Calculated properties

Q: What does DFT-HSE06 give for sodium gallate (NaGaO2) in Pbca, no. 61?
A: The calculated minimum vertical gap between the valence and conduction bands is 4.60 eV.

Q: What does DFT-HSE06 give for AsSe2 in C2, no. 5?
A: The calculated minimum vertical gap between the valence and conduction bands is 2.04 eV.

Experimentally, AgGa0.5In0.5Te2 (alloy, I-42d) has a band gap of 1.14 eV (film, optical absorption) and a band gap of 1.16 eV (film, 295 K, optical absorption edge).
Q: What does DFT-HSE06 give for Ag2InGaTe4 in I-4?
A: The calculated minimum vertical gap between the valence and conduction bands is 1.10 eV, the calculated electronic band gap Eg with SOC included is 0.86 eV, the mass density is 5.81 g cm⁻³ and the decomposition energy (negative if stable) is 2 meV/atom.

Task: estimate the DFT-HSE06 result for ZnBeSi2N4 in Pc, no. 7.
Answer: calculated minimum vertical gap between the valence and conduction bands 6.16 eV

Q: What does DFT-HSE06 give for potassium tetrafluoroaluminate (KAlF4) in P2_1/m, no. 11?
A: The calculated minimum vertical gap between the valence and conduction bands is 9.54 eV.

In the lab, Lu2O3 (Ia-3) shows a band gap of 5.79 eV (optical spectra).
Task: estimate the DFT-HSE06 result for bixbyite lutetia.
Answer: calculated minimum vertical gap between the valence and conduction bands 5.36 eV

Q: What does DFT-r2SCAN give for Ag2Ga2TeS3 in C2?
A: The calculated minimum vertical gap between the valence and conduction bands is 1.33 eV.

Q: What does DFT-HSE06 give for alpha-magnesium sulfate?
A: The calculated minimum vertical gap between the valence and conduction bands is 7.94 eV.

Task: estimate the DFT-HSE06 result for rubidium carbodiimide (Rb2CN2) in C2/m, no. 12.
Answer: calculated minimum vertical gap between the valence and conduction bands 4.32 eV and calculated electronic band gap Eg with SOC included 4.30 eV

Q: What does HSEsol give for TiSi2O6 in C2, no. 5?
A: The calculated minimum vertical gap between the valence and conduction bands is 6.27 eV and the mass density is 2.54 g cm⁻³.

Task: estimate the DFT-HSE06 result for AlSb3O6 in Cmc2_1, no. 36.
Answer: calculated minimum vertical gap between the valence and conduction bands 4.28 eV, calculated electronic band gap Eg with SOC included 4.17 eV, mass density 4.91 g cm⁻³ and decomposition energy (negative if stable) 175 meV/atom

Q: What does DFT-HSE06 give for Sc3MoN4 in I-43m, no. 217?
A: The calculated minimum vertical gap between the valence and conduction bands is 1.58 eV.

Q: What does HSE06+D3 give for HgIn4As4Se in R3m?
A: The calculated minimum vertical gap between the valence and conduction bands is 0.44 eV, the calculated electronic band gap Eg with SOC included is 0.30 eV, the mass density is 6.27 g cm⁻³ and the decomposition energy (negative if stable) is 8 meV/atom.

Q: What does DFT-HSE06 give for Sm6MoO12 in R-3, no. 148 (remark: 4f levels left out)?
A: The calculated minimum vertical gap between the valence and conduction bands is 3.56 eV.

Task: estimate the DFT-HSE06 result for CsSiTe3 in Cc, no. 9.
Answer: calculated minimum vertical gap between the valence and conduction bands 1.94 eV

Q: What does DFT-HSE06 give for samarium vanadate (SmVO4) in I4_1/amd, no. 141 (remark: 4f levels left out)?
A: The calculated minimum vertical gap between the valence and conduction bands is 4.51 eV and the calculated electronic band gap Eg with SOC included is 4.51 eV.